Computed values

cubic CaPd2Y in Fm-3m by PBE → calculated band gap 0.00 eV
Pd3Au/Ir/Ru(0001) surface by RPBE → d-band centre -2.28 eV, lowest exchange energy with the second layer 1.24 eV, height of OH above the scaling line 0.10 eV
layered LiO2Rh by r2SCAN → bulk modulus 135 GPa
monoclinic AlO8ReW in P2/m by r2SCAN → density 5.36 g/cm³, energy above competing phases 21 meV/atom, cohesive energy 6.07 eV/atom
dimerized HO–Si(O)(O)–CH2–Si–CH3 surface by VASP (PBE, half hole) → Si 2p shift of the left atom 3.29 eV, Si 2p shift of the right atom 0.54 eV
10 um, 1E16/cm3 doped 3C-BP drift region by PBEsol → energy above the binaries 0.0 meV per atom
hexagonal BaBe3O4 in P-62c by HSE06 → calculated band gap 5.90 eV
orthorhombic Cu2S4SiTl2 in Ccce by HSE06 → calculated least direct gap 2.10 eV
Sr2P2O7 in C2/c by r2SCAN+rVV10 → volume 12.9 Å³ per atom [lab value: Sr2P2O7 (Pna21): volume = 14.42 Å³/atom (diffraction)]
hexagonal delafossite copper scandium oxide, native O interstitial (O(i)) by PBEsol → binding energy of one added O atom 0.35 eV, volume that one added O atom takes up 0.2 Å³, change of the cell's net moment with one O atom added 2 μB, size of the change of volume on adding one O atom 0.2 Å³
Si: silicon with 2 P added and 3 Si removed, in charge state +1, structure 0a586d by our DFT code (PBEsol) → energy from the start -0.46 eV
ThCr2Si2-type Co2S2Tl in I4/mmm by r2SCAN → largest atomic moment 2.17 μB, magnetisation 0.00 T, size of the spin polarisation at Fermi level 0.0 %, lead of parallel spins over the best other order -8 meV per magnetic atom [lab value: ordered moment = 0.82 μB (for Co, saturated moment per Co), net moment = 0.328 μB/atom (from the saturation magnetisation)]
HfO2: monoclinic HfO2 with 1 C and 1 F added, and 3 O removed, in charge state −1, structure f1aa3d by r2SCAN → energy from the start -0.89 eV
hexagonal AlCa3Mg3Si2 (11-21) in P-62m by r2SCAN (remark: on the CaSi side of (11−21), nearest to Ca and Si) → barrier to splitting adsorbed H2 in r2SCAN 0.00 eV, transition-state energy for splitting H2 in r2SCAN -0.13 eV
cubic K2O6TeZr in Fm-3m by r2SCAN → binding energy of a hydrogen-like donor 25.44 meV, orbital radius of a hydrogen-like donor 16.2 Å, static permittivity that screens a point charge 17.2
PdPtCu in P-3m1 by r2SCAN → volume 14.0 Å³ per atom